Calculated properties

When WAu3 (space group P4/nmm) is calculated with MACE-MPA-0 (machine-learned potential) (remark: without LO-TO splitting), the top optical phonon is 136 cm-1.

When wurtzite ZnTe (space group P63mc, No. 186) is calculated with PBEsol+D3(BJ) (remark: without LO-TO splitting), the top optical phonon is 201 cm-1. Measurements on ZnTe (zinc blende, F-43m) find a highest zone-centre phonon of 177 cm⁻¹ (single crystal, 300 K, off-resonance Raman).

We ran PET-OMat-S (machine-learned potential) on As1 In6 N1 P4 (space group P3m1, No. 156) (remark: without LO-TO splitting) and found that its top optical phonon is 472 cm-1.

When Ge3 O6 Sn1 (space group R3, No. 146) (at 1.5 GPa) is calculated with optB88-vdW (remark: without LO-TO splitting), the top optical phonon is 613 cm-1.

When wurtzite InP (+0.75% uniaxial strain along [1-100]) is calculated with r²SCAN (remark: without LO-TO splitting), the top optical phonon is 331 cm-1. When unstrained InP (zinc blende, F-43m) is measured, the highest zone-centre phonon is 302 cm⁻¹ (confocal micro-Raman).

When BaO3 (space group Aea2) (at 5 GPa) is calculated with PBE0+SOC (remark: without LO-TO splitting), the top optical phonon is 988 cm-1.

We ran HSE on Ga2SbSe4 (space group I4/m) (on the lattice of Ga2SbS4) (remark: without LO-TO splitting) and found that its top optical phonon is 297 cm-1.

When Si1 Sn1 (space group Cm, No. 8) (at 6 GPa) is calculated with LDA (remark: without LO-TO splitting), the top optical phonon is 506 cm-1.

When Lu2Si2O7 (space group Fd-3m) is calculated with GGA-PBEsol (remark: without LO-TO splitting), the top optical phonon is 789 cm-1.

When Ba4 Se1 Te3 (space group Pmmm, No. 47) (at 1.5 GPa) is calculated with r²SCAN (remark: without LO-TO splitting), the top optical phonon is 127 cm-1.

We ran r²SCAN on K2 Nb1 O6 Sn1 (space group Fm-3m, No. 225) (remark: without LO-TO splitting) and found that its top optical phonon is 833 cm-1.

We ran r²SCAN on Al2 In1 N4 Sc1 (space group P-4m2, No. 115) (-2.4% biaxial strain in the (100) plane) (remark: without LO-TO splitting) and found that its top optical phonon is 775 cm-1.